Simulation summary

ZnGaPS (space group R3m), (11-20) surface, 7.6 Å film / r2SCAN / ionisation energy 6.0 eV
NbSSe, neutral S<sub>Se</sub> in a sheet, 36-atom cell / PBE (remark: doubtful) / vacuum work function 5.7 eV
ordered InSe<sub>0.5</sub>S<sub>0.5</sub> (space group P6<sub>3</sub>mc, no. 186), nanosheet, 2 layers / HSE06@PBE (remark: doubtful) / CBM depth below vacuum 4.6 eV
In2Al4AsP5 (space group P3m1) / PBEsol / m<sub>e</sub>* 0.40 m0
Al<sub>2</sub>Se<sub>3</sub> (space group Cc, no. 9), (010) face, 10.0 Å film / SCAN (remark: doubtful: it includes the strain energy of another functional's geometry) / surface energy 0.5 J m⁻²
ordered Ta<sub>0.25</sub>Nb<sub>0.75</sub> (space group Fm-3m, no. 225) / PBEsol / incompressibility 188 GPa
L12 Pd3Pt (space group Pm-3m) / PBEsol (remark: doubtful) / density of states within about 0.4 eV of the Fermi energy 1.548 states/eV per atom
TiW2 (space group P-3m1), (11-20) surface, 4.4 Å film / EAM (force field) / surface energy 2.0 J m⁻²
LuNi2B2C (space group I4/mmm) / PBE / lattice constant a 3.472 Å / c-axis length 10.57 Å [measured: a = 3.464, c = 10.631 Å (diffraction)]
Hf<sub>2</sub>TiSe<sub>6</sub> (space group R-3, no. 148), nanosheet, 2 layers / r2SCAN / ionisation energy 5.6 eV
Fe<sub>3</sub>Co<sub>2</sub>Ni (space group P-3m1, no. 164) / PBE / formation energy per atom 0.0 eV per atom
rhombohedral Al<sub>4</sub>C<sub>3</sub> (space group R-3m, no. 166), (11-20) face, 8.4 Å film / PBE+D3(BJ) / ionisation energy 4.6 eV
Pd<sub>2</sub>AgSn<sub>2</sub> (space group P3m1, no. 156), (11-20) face, 4.4 Å film / PBEsol / mean nearest-neighbour distance 2.705 Å / height difference between the highest and lowest nuclei in the film 2.425 Å / shortest interatomic contact 2.676 Å
BaPt2S3 (space group P41212), neutral Li interstitial, 24-atom cell, from the pure elements / PBE / energy of formation 0.0 eV
Zn<sub>7</sub>S<sub>4</sub>Se<sub>2</sub>Te (space group R3m, no. 160), neutral V<sub>S</sub> (site 3 of 4), 42-atom cell / rev-vdW-DF2 / calculated energy of the lowest unoccupied state relative to the highest occupied state 0.153 eV
RuNiAl<sub>6</sub> (space group P-6m2, no. 187) / LDA / C33 297.6 GPa / C44 54.76 GPa / Poisson's ratio (Hill) 0.355 / speed of sound (longitudinal, polycrystalline) 6.568 km s⁻¹ / transverse elastic wave velocity in the polycrystal 3.113 km s⁻¹ / Debye temperature from elastic wave velocities 428.6 K